Simulation summary

[SevenNet-l3i5+D3(BJ) (machine-learned potential)] ordered Sn0.5Si0.5O2 [Fmmm], at 6 GPa: volume = 21.8 Å³/atom
[r2SCAN meta-GGA] CdSn2As2 [R-3m]: volume = 24.7 Å³/atom
[r2SCAN meta-GGA] ordered CsSnBr1.5I1.5 [Cmmm], -1.5% uniaxial strain along [100]: volume = 43.5 Å³/atom
[GGA-PBE] Ba2OI2 [Ibam], -1.5% biaxial strain in the (001) plane: volume = 36.6 Å³/atom
[r2SCAN meta-GGA] Pd4Se [P-42_1c], -1% biaxial strain in the (001) plane: volume = 15.8 Å³/atom
[GGA-PBE] Hf3ZrO8 [P-42m], +1% uniaxial strain along [001]: volume = 11.4 Å³/atom
[PET-MAD-S 1.6 (machine-learned potential)] ordered PbS0.5Se0.25Te0.25 [P2/m]: volume = 29.5 Å³/atom
[PET-OMAD-S (machine-learned potential)] CaZn2Ge2 [P4/nmm]: volume = 18.7 Å³/atom; vs experimental value: CaZn2Ge2 (I4/mmm): volume = 19.23 Å³/atom (diffraction)
[rev-vdW-DF2] CdCl2-type NiCl2 [R-3m], +1% biaxial strain in the (0001) plane: volume = 19.7 Å³/atom; vs experimental value: unstrained NiCl2 (R-3m): volume = 20.31 Å³/atom (diffraction)
[MACE-MPA-0+D3(BJ) (machine-learned potential)] ZrPtS4 [P2/m], +3% uniaxial strain along [001]: volume = 20.5 Å³/atom
[r2SCAN meta-GGA] perovskite KNiF3, +3% biaxial strain in the (001) plane: volume = 13.3 Å³/atom
[PBE+D3(BJ)] InBN2 [P-4m2], +1.5% uniaxial strain along [110]: volume = 10.0 Å³/atom